formula, symmetry, functional, remark, volume per atom [Å^3/atom], expt.
orthorhombic Hf2 Mo1 Pt1 Si2, #31, PET-MAD-S 1.6 (machine-learned potential), -, 16, -
tetragonal Hf1 Se4 Si1, #88, PET-OMat-S (machine-learned potential), -, 22, -
Co3Pt4Ni, I4/mmm, PBEsol, -, 13, -
tetragonal Ag5 Pd4, #139, r2SCAN, -, 16, -
rhombohedral Ge, #166, HSE06, doubtful, 19, "Ge (Fd-3m): volume 22.63 Å³/atom (298 K, diffraction)"
Ba3SiS4O, R3m, SevenNet-0+D3(BJ) (machine-learned potential), -, 28, -
orthorhombic Cu1 K2 Sb1, #63, SevenNet-l3i5 (machine-learned potential), -, 33, -
VWPd4, P4/mmm, PBEsol, -, 14, -